formula	space group	system	method	mean atomic volume [Å^3/atom]	measured
zircon-type ZrSiO$_4$	-	+0.5% biaxial strain parallel to (100)	r²SCAN	11	unstrained ZrSiO4 (I41/amd): volume 10.90 Å³/atom (diffraction)
Ru$_3$Pt	Pmm2, orthorhombic	-	MACE-MPA-0 (machine-learned potential)	14	-
tetragonal AgI	P4/nmm, tetragonal	-1.5% biaxial strain parallel to (001)	PBE+D3(BJ)	30	unstrained AgI (P6mm): volume 34.45 Å³/atom (diffraction)
HfNbTi$_2$Si$_4$	Pmmm, orthorhombic	under 2.5 GPa	PBEsol	15	-